According to HSE06 hybrid DFT, hexagonal gallium(III) phosphide has a theoretical largest energy gap near the Fermi level of 2.213 eV and a theoretical gap between the highest occupied and lowest unoccupied levels of 2.213 eV. Experimentally, GaP (P63mc) has a band gap of 2.19 eV (nanostructure, film, 10 K, photoluminescence excitation).
According to SevenNet-0 (machine-learned potential), NdSF [P4/nmm] has a V/N of 18 Å³/atom. Experimentally, NdSF (P4/nmm) has a volume of 17.76 Å³/atom (diffraction).